Simulation summary

CdRb$_{2}$O$_{2}$ (space group I4/mmm, No. 139) by mBEEF -> cell volume per atom 25.6 Å^3/atom
AgCu$_{2}$ (space group P$\bar{3}$m1, No. 164) by EAM (force field) -> cell volume per atom 14.0 Å^3/atom
ZnCd$_{4}$S$_{2}$Se$_{3}$ (space group Imm2, No. 44) by DFT-PBEsol -> cell volume per atom 25.4 Å^3/atom
Al$_{2}$ZnSc$_{3}$ (space group P4/mmm, No. 123), +3% biaxial strain in the (110) plane by HSEsol -> cell volume per atom 19.5 Å^3/atom
MgScGa2 (space group P4/mmm) by DFT (LDA) -> cell volume per atom 17.0 Å^3/atom
CdHg$_{3}$SeTe$_{3}$ (space group Pmm2, No. 25) by PET-MAD-S 1.6+D3(BJ) (machine-learned potential) -> cell volume per atom 33.3 Å^3/atom
InZnIrZr (space group F$\bar{4}$3m, No. 216), -1% uniaxial strain along [110] by MS-B86bl -> cell volume per atom 17.3 Å^3/atom
AlSe (space group R$\bar{3}$m, No. 166) by HSE06+D3(BJ) -> cell volume per atom 23.8 Å^3/atom
CuS (space group F$\bar{4}$3m, No. 216) by DFT-r2SCAN -> cell volume per atom 17.2 Å^3/atom; vs experiment: CuS (P63/mmc): volume 17.01 Å³/atom (diffraction)
TaTlCs$_{2}$Se$_{4}$ (space group I$\bar{4}$2m, No. 121) by r²SCAN+D3(BJ)-ATM -> cell volume per atom 36.8 Å^3/atom
SrMgGaAl2 (space group Imm2) by DFT-PBEsol -> cell volume per atom 22.3 Å^3/atom
AuGaSSe (space group I212121) by DFT-HSE06 -> cell volume per atom 22.8 Å^3/atom
In$_{2}$Cu (space group Fm$\bar{3}$m, No. 225) by DFT-r2SCAN -> cell volume per atom 20.8 Å^3/atom
Cu$_{4}$ZrIn (space group F$\bar{4}$3m, No. 216) by MACE-MPA-0 (machine-learned potential) -> cell volume per atom 14.8 Å^3/atom
rutile-type ZrO$_{2}$, at 4 GPa by DFT-r2SCAN -> cell volume per atom 12.7 Å^3/atom; vs experiment: ZrO2 (P21/c) at ambient pressure: volume 11.72 Å³/atom (diffraction)
AlGaB$_{2}$As$_{4}$ (space group Pm, No. 6) by DFT-r2SCAN -> cell volume per atom 18.2 Å^3/atom
ordered Hg$_{0.75}$Zn$_{0.25}$Se (space group R3m, No. 160) by DFT-r2SCAN -> cell volume per atom 27.8 Å^3/atom
Pt$_{5}$IrNb$_{2}$ (space group I4/mmm, No. 139), -2% uniaxial strain along [100] by DFT-PBEsol -> cell volume per atom 15.2 Å^3/atom
Mg$_{2}$SrH$_{6}$ (space group P$\bar{3}$1m, No. 162), -2.25% biaxial strain in the (11-20) plane by HISS -> cell volume per atom 12.6 Å^3/atom
GaIn$_{2}$AsSb$_{2}$ (space group P$\bar{4}$m2, No. 115) by AM05 -> cell volume per atom 30.7 Å^3/atom
AlB2-type YB$_{2}$ by r²SCAN+SOC -> cell volume per atom 12.1 Å^3/atom; vs experiment: volume 11.98 Å³/atom (diffraction)
Ga$_{2}$CdO$_{4}$ spinel by vdW-DF-C09 -> cell volume per atom 11.6 Å^3/atom
ordered ZnS$_{0.5}$Se$_{0.5}$ (space group P3m1, No. 156) by DFT (LDA) -> cell volume per atom 20.5 Å^3/atom
InAlCd$_{4}$Sr$_{2}$Si$_{2}$ (space group C2, No. 5) by DFT-HSE06 -> cell volume per atom 24.1 Å^3/atom